Computed values

Q: What does r²SCAN give for BaB2O4 in R3c (-2% uniaxial strain along [0001])?
A: The lattice parameter along the a axis is 12.60 Å, the c-axis lattice parameter is 12.45 Å, the density is 3.890 g/cc, the mean NN distance is 1.528 Å, the shortest bond length from O to its first coordination sphere is 1.318 Å and the maximum first-shell bond length around oxygen is 1.415 Å.
Experimentally, unstrained BaB2O4 (β, R3c) has a = 12.532 Å (X-ray diffraction) and a density of 3.85 g/cm³ (calculated from X-ray cell, X-ray diffraction).

Q: What does HSE06+D3 give for C₈H₁₆N₂O₈S₂ in P1̄ (under an applied pressure of 6 GPa)?
A: The lattice parameter along the a axis is 5.059 Å, the lattice constant b is 5.993 Å, the c-axis lattice parameter is 9.664 Å, the density is 2.012 g/cc, the mean NN distance is 1.138 Å and the shortest bond length from H to its first coordination sphere is 1.022 Å.
Measurements on C8H16N2O8S2 (P-1) find a = 5.254, b = 6.59, c = 10.342 Å (single crystal, 125 K, single-crystal X-ray diffraction, on the paper's own axes).